Benchmark for Bi(IO3)3 (P21/c)

Volume: calculated: DFT-r2SCAN 15.68 Å³/atom | experiment: 15.37 Å³/atom (diffraction)